- PbBr2 in P42/mnm: optPBE-vdW volume 39.6 Å³ per atom; vs measured: PbBr2 (Pnma): volume 30.32 Å³/atom (diffraction)